First-principles data

tetragonal SnS<sub>2</sub> in I-42d by r2SCAN+rVV10 -> hole mass in the heaviest direction 1.46 mₑ, holes' distance to the next band at their edge 0.17 eV, electrons' least distance to the next band, among the states near their edge 1.01 eV, holes' least distance to the next band, among the states near their edge 0.08 eV
mitrofanovite Pt3Te4 in R-3m by r2SCAN, from the Fermi surface -> mean plasma frequency 4.74 eV
Cs2SnGeBr6 in R3m by r2SCAN+rVV10 -> volume 36.2 Å³/atom
tetragonal CsPbCl<sub>2</sub>F in P4/mmm by DFT-r2SCAN -> density 4.50 g/cm³, energy above competing phases 47 meV/atom
monoclinic NbSBr<sub>2</sub> in C2 by DD-r2SCANH with spin-orbit coupling -> excess of the least direct gap over the band gap by DD-r2SCANH 0.05 eV
monoclinic I<sub>2</sub>O<sub>5</sub> in P2<sub>1</sub>/c by r2SCAN, of the electrons alone, at long wavelengths -> birefringence 0.383, refractive index 2.192
hexagonal LaRh<sub>4</sub>Al<sub>6</sub> in P-6m2 by DFT-r2SCAN -> volume 16.5 Å³/atom
KLiBe2F6 in I4, gap: HSE06, wavelength: 589, thickness: 500 by r2SCAN+rVV10 with independent particles and HSE06's gap, at 589 nm -> refractive index at 589 nm, if that lies below the direct gap 1.31, birefringence at 589 nm, if that lies below the direct gap 0.003
orthorhombic GeNCl in Pmmn by DFT-HSE06 -> theoretical band gap 3.12 eV
hexagonal BaTl<sub>3</sub> in P6<sub>3</sub>/mmc by r2SCAN+rVV10 -> formation energy -0.40 eV/atom
Li2PdB in F-43m by a learned potential, which relaxed it where DFT didn't -> volume, as a learned potential alone relaxes it 10.34 Å³ per atom, formation energy, as a learned potential alone relaxes it -0.021 eV per atom, energy above rivals, as a learned potential alone relaxes it 306 meV per atom
tetragonal YScV<sub>2</sub>O<sub>8</sub> in I-4m2 by DFT-r2SCAN -> formation energy -3.20 eV/atom
tetragonal LiB<sub>3</sub>O<sub>5</sub> in I-42d, pH: 7 by a Pourbaix diagram (r2SCAN+rVV10, with tabulated energies of ions and oxides) -> driving force to decompose in water at pH 7 and 1.23 V 0.21 eV per atom, share of its atoms other than O and H that dissolve or leave as gas at pH 7 and 1.23 V 100 %, volume of the solids with oxygen that it turns into at pH 7 and 1.23 V, over its own 0.0
tetragonal BaSrCa<sub>2</sub>Sn<sub>2</sub> in P4mm by DFT-HSE06 -> theoretical band gap 0.51 eV
LaSbSiO6 in P312 by DFT-r2SCAN -> static dielectric constant 14.1
Ti<sub>2</sub>InC MAX phase by phonons alone in PBEsol, at 300 K -> mean free path of electrons at 300 K 18.9 nm
tetragonal CaLuNiH<sub>5</sub> in I4mm by DFT-r2SCAN -> formation energy -0.57 eV/atom
rhombohedral CdIn<sub>3</sub> in R-3m by DFT-r2SCAN -> density 7.34 g/cm³, cohesive energy 2.05 eV/atom, states at Fermi level 0.40 per eV per atom
La4AlCl3 in Pm-3m by r2SCAN+rVV10 -> volume 26.7 Å³/atom
tetragonal ZrCu<sub>2</sub> in I4/mmm by DFT-PBE -> net magnetic moment 0.00 μB/atom
tetragonal LiZnP in P4/nmm by DFT-r2SCAN -> density 3.57 g/cm³, energy above competing phases 98 meV/atom, cohesive energy 2.70 eV/atom
tetragonal CuAlSn<sub>2</sub>P<sub>4</sub> in I-42m by an optimally tuned hybrid (PBE-based, with a spin-orbit correction) -> theoretical excess of the least direct gap over the band gap, by the optimally tuned hybrid 0.14 eV
monoclinic KZnScSe<sub>3</sub> in P2<sub>1</sub>/m by r2SCAN+rVV10 -> formation energy -1.50 eV/atom
rhombohedral CaCu<sub>4</sub>As<sub>2</sub> in R-3m by r2SCAN+rVV10 -> highest plasma frequency of any direction 3.41 eV, difference between the highest and the lowest plasma frequency 0.32 eV